In2GaAl2As5 (space group Cm), (010)-oriented surface, 8.3 Å film by MACE-MPA-0+D3(BJ) (machine-learned potential) -> surface energy 0.73 J/m²
Cd2Zn4Se3Te3 (space group P3m1) by DFT-r2SCAN -> lattice constant a 4.270 Å, lattice constant c 21.05 Å
MnP2SnS6 (space group C2), atomically thin sheet, 2 layers by r2SCAN+rVV10 -> calculated band gap 1.57 eV
GeSi2O6 (space group C2) by HSE06@PBE -> calculated widest gap near the Fermi level 6.691 eV, calculated gap between filled and empty levels 6.691 eV
ordered Sn0.0625Ge0.0625Si0.875 (space group Amm2) by GFN1-xTB (tight binding) -> bulk modulus 82 GPa
YScTa2O8 (space group P2) by DFT-PBEsol (remark: doubtful) -> mean electron mass 1.75 electron masses
TiNbO4 (space group I-4m2), (100)-oriented surface, 5.9 Å film by DFT (LDA) (remark: doubtful: it includes the strain energy of another functional's geometry) -> surface energy 1.07 J/m²
InGaP2 (space group R-3m), neutral Ga-on-P antisite, 28-atom cell by r2SCAN+D3(BJ) -> density of states within about 0.4 eV of the Fermi level 0.273 states/eV per atom
orthorhombic ruthenium diboride, neutral vacancy on the boron sublattice (VB), 24-atom cell by DFT-r2SCAN -> density of states within about 0.4 eV of the Fermi level 0.198 states/eV per atom
zinc metasilicate (space group C2/m), (100)-oriented surface, 11.8 Å film by HSE06@PBE -> calculated band gap 3.06 eV
In2Ga2AlP5 (space group Imm2) by DFT-PBEsol -> lattice constant a 3.963 Å, lattice constant b 3.968 Å, lattice constant c 28.16 Å, density 4.133 g/cm³, mean distance to the nearest neighbour 2.404 Å, shortest distance between two atoms 2.373 Å
monoclinic calcium acetylide-II by DFT-r2SCAN -> volume 16.2 Å³ per atom [experiment: CaC2 (P-1): volume 16.32 Å³/atom (diffraction)]
Rb2O6IBr (space group R3m), neutral interstitial oxygen (O_i), 30-atom cell, from the pure elements by DFT-PBEsol -> defect formation energy 1.42 eV
nickel(II) orthosilicate (space group Fd-3m) by DFT-r2SCAN -> largest spin moment on one atom 1.661 μB [experiment: Ni2SiO4 (Pnma): ordered moment 2.08 μB (for Ni, 2 K, neutron powder diffraction)]
Sn2Ge3Si3 (space group Pm), neutral Ge vacancy (next to 2 Ge and 2 Si), 32-atom cell, from the pure elements by LAK (remark: doubtful: it includes the strain energy of another functional's geometry) -> defect formation energy 1.20 eV
Cd5S3Se2 (space group Cm), neutral Cd vacancy (site 1 of 5), 30-atom cell by DFT-r2SCAN -> mean outward shift of the defect site's first shell of neighbours -0.066 Å, largest shift of a host atom 0.248 Å
CuInSe2 (space group P3m1) by PET-MAD-S 1.6 (machine-learned potential) -> bulk modulus 55 GPa [experiment: CuInSe2 (chalcopyrite, I-42d): bulk modulus 53.6 GPa]
ordered Zr0.5Ti0.5O2 (space group I-4m2), (100)-oriented surface, 3.9 Å film by rigid-ion Morse (force field) -> surface energy 1.69 J/m²
Li5SbO5 (space group C2/m) by DFT-PBE -> lattice constant a 9.790 Å, lattice constant b 4.060 Å, lattice constant c 5.858 Å [experiment: a = 9.724, b = 3.984, c = 5.792 Å (powder neutron diffraction, on the paper's own axes)]
Sb2SeTe2, neutral vacancy on the antimony sublattice (VSb) in a sheet, 35-atom cell by PBE+D3(BJ) (remark: doubtful: the moment doesn't fit the electron count, so bands are partly filled on this k-mesh) -> net spin moment of the cell 0.702 μB, largest spin moment on one atom 0.090 μB
HfSnSe2Te2 (space group P2/m), atomically thin sheet, 2 layers by DFT-r2SCAN -> work function 5.70 eV
tellurium (space group Cmmm), (100)-oriented surface, 11.3 Å film by DFT-r2SCAN (remark: doubtful: it includes the strain energy of another functional's geometry) -> surface energy 0.24 J/m²
NaAlGe (space group P4/nmm), (100)-oriented surface, 8.3 Å film by PET-OMAD-S (machine-learned potential) -> surface energy 0.64 J/m²
wurtzite indium(III) nitride, (11-20)-oriented surface, 5.3 Å film by PW91 -> electron affinity 4.84 eV [experiment: InN (P63mc): electron affinity 5.8 eV (approximate)]
Li3N-type trisodium nitride, oxygen substituting for nitrogen (ON), 1 in 8 by PBE+D3 (remark: doubtful: the cell isn't fully relaxed) -> substitution energy -4.01 eV
ordered WS1.5Se0.5 (space group P3m1), iron substituting for tungsten (FeW) (next to 6 S), under +1% of biaxial strain in the (0001) plane, 1 in 8 by PBE+D3(BJ) -> substitution energy 2.67 eV
Si3C (space group P-4m2), phosphorus substituting for silicon (PSi) (next to 2 C), 4.17% P by DFT-PBE -> lattice constant a 3.453 Å, lattice constant c 4.993 Å, mean distance from the doped site to its 2 nearest neighbours 1.957 Å, change in volume per atom -0.276 %
pilsenite (Bi4Te3), (11-20)-oriented surface, 8.9 Å film by HSEsol -> electron affinity 4.06 eV
TiMo (space group Cmmm), (100)-oriented surface, 7.9 Å film by DFT (LDA) -> density of states within about 0.2 eV of the Fermi level 1.299 states/eV per atom
Ti4S4TeSe3 (space group P3m1), atomically thin sheet, 1 layer by RPBE -> work function 5.28 eV
wurtzite AlN (space group P63mc), neutral Al interstitial, 36-atom cell, Al-rich by MACE-MPA-0 (machine-learned potential) -> defect formation energy 7.10 eV
Sc3CoC4 (space group Immm) by DFT (LDA) (remark: doubtful: it includes the strain energy of another functional's geometry) -> energy of formation -0.54 eV per atom